Calculated properties

We ran HSEsol on spessartine garnet Mn₃Al₂Si₃O₁₂ and found that its theoretical band gap is 5.3 eV. As measured, LiB3O5 (Pna21) has a band gap of 7.75 eV (298 K, direct). We ran G0W0@r²SCAN on LBO (LiB₃O₅) (space group Pna2₁, #33) (structure from r2SCAN relaxation) and found that its theoretical band gap is 10.0 eV. Measurements on LiNiPO4 (Pnma) find an optical gap of 5.1 eV (powder, main absorption edge in diffuse reflectance). When LiNiPO₄ (space group Pnma, #62) is calculated with MS2, the theoretical band gap is 3.1 eV. When Ca4GdO(BO3)3 (space group Cm) is calculated with optB86b-vdW, the theoretical band gap is 3.4 eV.